Formula	Space group	Case	Functional	Remark	Result	expt.
Bi2FeAlO6	R3	+2% isotropic strain within the (0001) plane	DFT-PBEsol	not the ground state	net moment 0.50 μB per atom	-
WPtS4	P2/m	-	PET-OMat-S (machine-learned potential)	doubtful: it includes the strain energy of another functional's geometry	energy of formation -0.29 eV per atom	-
rock-salt RbF	Fm-3m	-2% biaxial strain in the (110) plane	RPBE+D3	-	mean electron mass 0.50 electron masses	-
NiSi (nickel monosilicide)	Pmmn	+3.6% isotropic strain within the (010) plane	DFT-PBEsol	-	lattice constant a 3.051 Å; lattice constant b 3.111 Å; lattice constant c 4.846 Å; density 6.265 g/cm³; mean distance to the nearest neighbour 2.350 Å; shortest distance from Ni to its first shell of neighbours 2.350 Å	NiSi (Pmmn): a = 3.027 Å (powder XRD, on the paper's own axes); unstrained NiSi (B31 (MnP type), Pnma): density 5.86 g/cm³
Mn2AsP2	P63/mmc	-	rev-vdW-DF2	-	energy of formation -0.17 eV per atom	-
hcp silver	-	-	DFT-PBE	-	density of states within about 0.2 eV of the Fermi level 0.289 states/eV per atom; mean Fermi velocity 13.43 10⁵ m/s	-
α-germanium telluride	-	-	r2SCAN+SOC	-	calculated band gap 0.55 eV	optical gap 0.8 eV (crystalline, approximate absorption edge, probably Burstein-shifted above the true gap)
WVSe4	P-6m2	-2.25% uniaxial strain along [1-100]	PBE+D3(BJ)	-	lattice constant a 3.234 Å; lattice constant c 12.60 Å; density 7.904 g/cm³; mean distance to the nearest neighbour 2.491 Å; shortest distance from Se to its first shell of neighbours 2.462 Å; longest distance from Se to its first shell of neighbours 2.537 Å	-
PtNi3	C2/m	under uniaxial strain of -1% in the [010] direction	DFT-PBE	-	net moment 0.55 μB per atom	unstrained Ni0.75Pt0.25 (alloy): saturation moment per atom 0.44 μB
Pd (palladium)	Fm-3m	-	PET-MAD-S 1.6 (machine-learned potential)	-	shear modulus (Hill average) 39.28 GPa; Young's modulus (Hill average) 109.6 GPa; energy relative to the hcp structure -32.65 meV/atom; Poisson's ratio (Hill average) 0.395; longitudinal speed of sound in a polycrystal 4.369 km/s; transverse speed of sound in a polycrystal 1.819 km/s	shear modulus 43 GPa (polycrystal), Young's modulus 112 GPa (in tension), Poisson's ratio 0.393 (polycrystal, static optical interferometry), longitudinal speed of sound 4.599 km/s (298 K, quasi-isotropic), transverse speed of sound 1900 m/s (fcc)
ordered Mg0.5Zn0.5O	P-6m2	-0.75% isotropic strain within the (10-10) plane	PBE+U	-	hole mass (harmonic mean over directions) 1.082 m_e; energy relative to the unstrained cell 0.735 meV/atom; mean in-plane stress, positive in tension -1.259 GPa	-
Ta3TiSi8	C222	-	WC	-	volume 14.3 Å³ per atom	-
Na2Cu2SeTe	P4mm	-	DFT (LDA)	-	volume 19.4 Å³ per atom	-
ScInO3	R3c	-	DFT-PBEsol	-	mean electron mass 0.39 electron masses	-
ordered Ga0.25Sc0.75N	Cmmm	-	PET-OMAD-S (machine-learned potential)	-	volume 10.7 Å³ per atom	-
hcp cadmium	-	-	DFT-PBEsol	without LO-TO splitting	top optical phonon 95 cm⁻¹	-
21R-silicon carbide	-	+1.5% isotropic strain within the (11-20) plane	DFT (LDA)	-	hole mass (harmonic mean over directions) 0.661 m_e; mean in-plane stress, positive in tension 8.122 GPa	unstrained SiC (phase not stated): hole mass 1 m_e
tetragonal bilayer strontium ruthenate	-	under uniaxial strain of -4.5% in the [110] direction	DFT-PBEsol	-	mean transverse strain 1.406 %	-
Co4B3	C2/c	-	revTPSS	doubtful: it includes the strain energy of another functional's geometry	energy of formation -0.30 eV per atom	-
rosiaite-type strontium metaantimonate	-	-	DFT-PBEsol	-	lowest optical phonon at the zone centre (negative if imaginary) 125.1 cm⁻¹; mean electronic relative permittivity 3.479; long-wavelength refractive index (mean over directions) 1.865; birefringence (extraordinary less ordinary index) -0.182	-
NbAg	Pmma	-	DFT-PBEsol	-	volume 16.8 Å³ per atom	-
CdMg3Sn2O8	Imm2	-	MACE-MPA-0 (machine-learned potential)	-	lowest optical phonon at the zone centre (negative if imaginary) 110.1 cm⁻¹	-
Hg2ZnS3	I-4m2	-	DFT-PBEsol	-	density 6.700 g/cm³; mean distance to the nearest neighbour 2.443 Å; lattice constant a 4.010 Å; lattice constant c 17.35 Å; mean distance from the S site to its 4 nearest neighbours 2.475 Å	-
NiPd	P-6m2	at the lattice parameters of NiCu	DFT-PBEsol	-	Drude plasma energy (along c) 7.008 eV; resistivity times mean free path, ρλ (mean over directions) 4.308 10⁻¹⁶ Ω m²; resistivity times mean free path, ρλ (in the basal plane) 4.315 10⁻¹⁶ Ω m²; resistivity times mean free path, ρλ (along c) 4.295 10⁻¹⁶ Ω m²	-
Al2PAs	R3m	-	DFT-PBE	-	mean electron mass 0.32 electron masses	-
YbNi2SiGe	I4mm	-	PET-OMat-S (machine-learned potential)	-	energy of formation -0.74 eV per atom	-
germanium-IV	-	-	DFT-PBEsol	-	bulk modulus 65 GPa	Ge (diamond, Fd-3m): bulk modulus 75 GPa (300 K)
GeCO4	Cc	on the lattice of SnCO4	HSE06@PBE	-	calculated band gap 4.43 eV	-
Ca4Cr3O10	I4/mmm	-	PBE+U	-	volume 11.6 Å³ per atom	-
Fe2OSe	R-3m	-	DFT-r2SCAN	not the ground state	density of states within about 0.2 eV of the Fermi level 0.607 states/eV per atom; mean Fermi velocity 2.381 10⁵ m/s; spin polarisation near the Fermi level -52.63 %; largest spin moment on one atom 3.412 μB	-
B2 RuTi	Pm-3m	-	MACE-MPA-0 (machine-learned potential)	-	volume 14.6 Å³ per atom	volume 14.42 Å³/atom (diffraction)
GeBi4Te7	P-3m1	+1% isotropic strain within the (0001) plane	LDA (VWN)	-	calculated smallest direct gap 0.302 eV	unstrained GeBi4Te7 (P-3m1): band gap 0.21 eV (powder, temperature dependence of resistivity in the intrinsic region)